crystal; space group; system; theory; remark; result; lab value
PbHfF6; Cmme, No. 67; -; the RPA on formation and cohesion (on r²SCAN's orbitals); -; "ACFDT-RPA formation energy -3.41 eV atom⁻¹; atomisation energy per atom within the random phase approximation (RPA) 5.12 eV atom⁻¹"; -
MoZn5; Cmmm, No. 65; -; r²SCAN; -; formation energy 0.00 eV atom⁻¹; -
GaCl2F; P-1; -; r²SCAN+rVV10; -; "crystallographic density D_x 3.05 g/cm3; decomposition energy (negative if stable) 18 meV per atom; cohesive energy 3.51 eV atom⁻¹"; -
(111) Zr3Co3GaSi2 surface; Pnma, No. 62; -; r²SCAN; -; surface energy γ 2.09 J/m^2; -
1T-TiTe2; P-3m1, No. 164; -; optB86b-vdW; -; formation energy -0.71 eV atom⁻¹; formation enthalpy = -50.9 kcal/mol
Mn2Co4Ga; R-3m, No. 166; -; r²SCAN; the magnetic order is undecided; "maximum on-site magnetic moment 3.31 Bohr magnetons; magnetic polarization J 1.65 T; magnitude of the spin polarisation of the Fermi-level density of states 9 %; FM stabilisation energy against the most favourable competing order 1 meV per magnetic atom"; -
Ag2GaBO4; R-3m, No. 166; -; r²SCAN; -; total magnetic moment per atom 0.00 Bohr magnetons per atom; -
Ti2NbV; Fm-3m, No. 225; -; r²SCAN; -; calculated bandgap energy 0.00 eV; -
FeRhO3; R3c, No. 161; -; r²SCAN+U; -; crystallographic density D_x 6.61 g/cm3; -
ZrSi2S6; P21/c, No. 14; -; r²SCAN+rVV10; -; calculated bandgap energy 1.15 eV; -
CaLa2IrO6; P2/c; -; r²SCAN; -; "crystallographic density D_x 6.55 g/cm3; decomposition energy (negative if stable) 47 meV per atom; cohesive energy 6.17 eV atom⁻¹"; -
TiCo7; Fm-3m, No. 225; double counting: fixed, bands: pbesol, kelvin: 600; PBEsol+DMFT at 600 K with a fixed double counting, paramagnetic; -; "gap in the paramagnetic DMFT spectral function 0.0 eV; m*/m_DFT from DMFT 1.86; Sommerfeld coefficient γ per formula unit from DMFT 56.2 mJ/(mol K²); largest screened local moment along one axis from paramagnetic DMFT 0.60 Bohr magnetons; largest equal-time local moment ⟨m_z²⟩^(1/2) from dynamical mean-field theory (DMFT) 1.62 Bohr magnetons"; -
CoAl2; P21/c, No. 14; -; r²SCAN; -; K_0 152 GPa; -
Th3AuAsSe; Imm2; (010) surface; r²SCAN+rVV10; -; surface energy γ 1.15 J/m^2; -
NiCoSe4; Pnma, No. 62; -; r²SCAN; -; atomic volume 18.6 Å^3/atom; -
CaFeIn3O4; R-3m, No. 166; -; r²SCAN; the magnetic order is undecided; total magnetic moment per atom 0.00 Bohr magnetons per atom; -
Cu2RuO4; Imm2, No. 44; -; r²SCAN; -; total magnetic moment per atom 0.13 Bohr magnetons per atom; -
Cu3Be2O5; C2, No. 5; -; r²SCAN+U; not an altermagnet; "degree of spin polarisation of a current flowing in the best direction 0.00 %; largest altermagnetic band splitting 0.00 eV; average altermagnetic (AM) splitting of opposite-spin bands 0.000 eV"; -
AgNOF4; P21/m, No. 11; -; r²SCAN; -; total magnetic moment per atom 0.00 Bohr magnetons per atom; -
(130) Mn4CuAl4Ge surface; P4/m, No. 83; -; r²SCAN; -; electron work function 4.54 eV; -
Bi2PdHfSe6; P-1, No. 2; -; r²SCAN+rVV10; -; atomic volume 26.8 Å^3/atom; -
CoPt3; P-6m2, No. 187; -; r²SCAN; -; K_0 249 GPa; -
AgAlI4; I-4; -; the RPA on the volume (on r²SCAN's orbitals); -; RPA atomic volume 38.48 Å^3/atom; -
Ga; R-3m, No. 166; no spin; r²SCAN+rVV10; -; atomic volume 21.4 Å^3/atom; Ga (Cmcm): volume = 18.63 Å³/atom (220 K, diffraction)